With optB88-vdW, we obtain for cubic Rh(0 0 1) surface in Fm-3m (t_film = 5.7 Å) a calculated energy gap of 0.00 eV. Experimentally, bulk Rh (Fm-3m) has a band gap of 0 eV (a metal, no gap).
Calculations on monoclinic NaLiH6Si4O12 in Cc with HSE yield a calculated energy gap of 7.01 eV.
Calculations on orthorhombic CaRhZn(0 1 0) surface in Pnma (t_film = 4.4 Å) with DFT-LDA yield a calculated energy gap of 0.00 eV.
With optB88-vdW, we obtain for the (10-10) surface of Mo3Co3Al2 in R32 (8.0 Å film) a calculated energy gap of 0.00 eV.
Calculations on Mg2HfPb in P4/mmm with HSE yield a calculated energy gap of 0.00 eV.
Calculations on a (10-10) slab of ZrAuIn (thickness: approx. 12 Å, indexing: ordered cell) with HSE yield a calculated energy gap of 0.00 eV.
With TM, we obtain for monoclinic K2Se5(0 1 0) surface in C2/m (t_film = 12.4 Å) a calculated energy gap of 1.00 eV.
With r²SCAN, we obtain for tetragonal Zr8Cu(0 0 1) surface in I4/mmm (t_film = 8.4 Å) a calculated energy gap of 0.00 eV.
With r2SCAN+D3(BJ)-ATM, we obtain for a free-standing 2D crystal of orthorhombic Sn2Se3Te in Pmn21 (1 ML) a calculated energy gap of 0.29 eV.
With rVV10, we obtain for a free-standing 2D crystal of monoclinic InSbS in C2/m (2L) a calculated energy gap of 1.28 eV.
With HSE, we obtain for tetragonal Ag2Cu3(1 0 1) surface in P4/mmm (t_film = 8.3 Å) a calculated energy gap of 0.00 eV.
With DFT-LDA, we obtain for tetragonal MgSc2Ge2(1 0 1) surface in P4/mbm (t_film = 12.0 Å) a calculated energy gap of 0.00 eV.
With HSE12s, we obtain for hexagonal La6Pt4CuAuIn6 in P-62m a calculated energy gap of 0.00 eV.
Calculations on orthorhombic MgPdGa in Pnma with GAM yield a calculated energy gap of 0.00 eV.
Calculations on SrCaPd2Ag2 in Imm2 with HSE12 yield a calculated energy gap of 0.00 eV.
Calculations on monoclinic Ti3C2O(0 1 0) surface in C2/m (t_film = 13.6 Å) with HISS yield a calculated energy gap of 0.00 eV.
Calculations on trigonal InGaSe2 in P3m1 with HSE06@PBE yield a calculated energy gap of 1.14 eV.
Calculations on BeHg4S5 in I-4 with evGW0@r2SCAN yield a calculated energy gap of 0.98 eV.
Calculations on a free-standing 2D crystal of trigonal Pd3V2S8 in P-3m1 (2L) with r2SCAN+D3(BJ)-ATM yield a calculated energy gap of 1.52 eV.
With GGA-PBEsol, we obtain for tetragonal Cs2MgCdAs2 in P-4m2 a calculated energy gap of 0.60 eV.
Calculations on rhombohedral BaZrP2(11-20) surface in R-3m (t_film = 3.9 Å) with HSE12s yield a calculated energy gap of 1.67 eV.
With BEEF-vdW, we obtain for the (110) surface of Ti5Co3Al2 in P4/mmm (4.0 Å film) a calculated energy gap of 0.00 eV.
Calculations on tetragonal YRh3P in I4mm with SG4 yield a calculated energy gap of 0.00 eV.
With HSE12s, we obtain for orthorhombic GdAlO3 a calculated energy gap of 7.04 eV. When it is measured, the optical gap is 7.08 eV (host exciton energy).
Calculations on monoclinic LaSb2(0 1 0) surface in P21/c (t_film = 3.6 Å) with HSE yield a calculated energy gap of 0.00 eV. Measurements on bulk LaSb2 (Cmce) find a band gap of 0 eV (a metal, no gap).
With HSE, we obtain for trigonal Mo2CoNi2Si4 in P-3m1 a calculated energy gap of 0.00 eV.
Calculations on a free-standing 2D crystal of monoclinic W4MoS6Te4 in Cm (2L) with HISS+SOC yield a calculated energy gap of 1.07 eV.
Calculations on monoclinic Mg3CdHg4Se8 in C2 with DFT-LDA yield a calculated energy gap of 1.08 eV.
With HSE12, we obtain for the (101) surface of FeBi2 in I4/mcm (10.9 Å film) a calculated energy gap of 0.00 eV.
With GGA-PBEsol, we obtain for a (0001) slab of low quartz (SiO2) (t_film = 7.3 Å) a calculated energy gap of 3.58 eV. Experiment gives bulk SiO2 (quartz, P3121) a band gap of 9.0 eV (approximate).
With HSE, we obtain for triclinic MgLiCuSiSTe3 in P1 a calculated energy gap of 2.05 eV.
With SG4, we obtain for monoclinic Ba2Zr3O8(1 1 0) surface in C2/m (t_film = 11.5 Å) a calculated energy gap of 3.70 eV.